1. HgTe, (110) film, ca. 14 Å thick, outermost tellurium exchanged for selenium: HSE06@PBE computed smallest direct gap 0.499 eV
2. GeSc2SeTe3 (No. 44): r2SCAN+rVV10 computed smallest direct gap 0.632 eV
3. β-PtI2: HSE06@PBE computed smallest direct gap 1.852 eV
4. Si2CN4(100) (No. 41), film thickness 13.8 Å: LDA computed smallest direct gap 3.670 eV
5. α-cristobalite SiO2 (P41212), (100) surface, 5.1 Å film: HSE06 computed smallest direct gap 7.465 eV [observed: bulk SiO2 (P42/mnm): optical gap = 8.75 eV (single crystal, 290 K, optical absorption threshold)]
6. ordered SnSe0.5Te0.5 (No. 11), sheet, 1-layer slab: HSE06@PBE computed smallest direct gap 1.273 eV
7. LaNbO4(001) (No. 88), film thickness 8.8 Å: rev-vdW-DF2 computed smallest direct gap 3.891 eV [observed: bulk LaNbO4 (monoclinic fergusonite, C2/c): band gap = 4.35 eV (powder, UV-vis diffuse reflectance)]
8. CaZrO3 (No. 156): HSE06@PBE computed smallest direct gap 5.614 eV
9. ordered Mg0.5Zn0.5O(11-20) (No. 156), film thickness 4.9 Å: HSE06 computed smallest direct gap 3.756 eV [observed: Mg0.5Zn0.5O (alloy, P63mc): band gap = 4.5 eV (film)]
10. W2MoS6 (No. 8), sheet, 2 layers thick: LDA computed smallest direct gap 1.590 eV
11. GaAl4As5 (R3m), (11-20) surface, 8.1 Å film: LDA computed smallest direct gap 1.462 eV
12. ordered Zr0.5Ti0.5O2(001) (No. 88), film thickness 5.2 Å: PBEsol computed smallest direct gap 3.233 eV [observed: bulk Zr0.5Ti0.5O2 (alloy, Pbcn): band gap = 3.65 eV (diffuse reflectance at room temperature)]